Within r²SCAN, ilmenite-type MnGeO3 is found to have a theoretical lowest direct bandgap of 2.098 eV.

Sc5In2N7 (space group I4/mmm) (-1.5% biaxial strain in the (001) plane) was studied in r²SCAN, where its theoretical lowest direct bandgap equals 0.567 eV.

Within HSE06, Cd2BaP2 (space group P-3m1, no. 164) is found to have a theoretical lowest direct bandgap of 1.509 eV. In the lab, it shows a band gap of 1.46 eV (powder, photoluminescence).

Within PBE0@PBE, Nb2SrPb3O9 (space group P-3m1, no. 164) is found to have a theoretical lowest direct bandgap of 4.867 eV.

Within PBE, TaYO4 (space group C2/m, no. 12) (uniaxial strain ε = -1% along [100]) is found to have a theoretical lowest direct bandgap of 4.319 eV. Measurements on unstrained TaYO4 (C2/c) find a band gap of 5.0 eV (transmittance).

Al2O3 (space group R-3, no. 148) was studied in HSE06@PBE, where its theoretical lowest direct bandgap equals 7.562 eV. Experiment gives Al2O3 (α (sapphire), R-3c) a band gap of 8.8 eV.

HfS2 (space group Pca21, no. 29) was studied in r²SCAN, where its theoretical lowest direct bandgap equals 1.770 eV.

LaH2F (space group P6/mmm, no. 191) was studied in GW (G₀W₀@PBE) (remark: doubtful: the step to a band edge, which was taken from another method's bands, may not hold here), where its theoretical lowest direct bandgap equals 3.608 eV.

Within r²SCAN, HgCd5S3Te3 (space group P3m1, no. 156) (remark: doubtful: the gap is so narrow that the bands may be crossed or inverted) is found to have a theoretical lowest direct bandgap of 0.022 eV.

Within GW (G₀W₀@PBE), Al2GaScN4 (space group P4mm, no. 99) (uniaxial strain ε = -3% along [100]) is found to have a theoretical lowest direct bandgap of 1.713 eV.

H2HgSnO4 (space group Pmc21, no. 26) (ε_biax = +2% in the (001) plane) was studied in PBEsol (remark: doubtful: the gap is so narrow that the bands may be crossed or inverted), where its theoretical lowest direct bandgap equals 0.119 eV.

Within HSE06@PBE, Ga3InSeS3 (space group P3m1, no. 156) (ε_biax = +1.6% in the (0001) plane) is found to have a theoretical lowest direct bandgap of 1.536 eV.